Computed values

| formula | case | measured | functional | mean phonon thermal conductivity κph at 300 K calculated using r2SCAN with van der Waals corrections [W/(m·K)] | smallest eigenvalue of the κL tensor at 300 K (r2SCAN-BTE) [W/(m·K)] | κL,max/κL,min at 300 K (r2SCAN, BTE) | average frequency-normalised phonon linewidth at 300 K (Boltzmann transport, r2SCAN) [%] | off-diagonal share of the lattice thermal conductivity at 300 K from r2SCAN Boltzmann transport [%] |
|---|---|---|---|---|---|---|---|---|
| 2H-MoSe2 | temperature: 300 | thermal conductivity 35 W/(m K) (in the basal plane, 295 K, time-domain thermoreflectance) | Boltzmann equation in r2SCAN+D4 | 35.8 | 2.37 | 22.21 | 0.32 | 0.10 |